With PBE+D3, we obtain for chalcopyrite ZnSiAs2 (space group I-42d) an average volume per atom of 21 Å³ per atom.
With HSE06+D3, we obtain for PtTe (space group R-3m) an average volume per atom of 21 Å³ per atom. Experimentally, it has a volume of 22.65 Å³/atom (diffraction).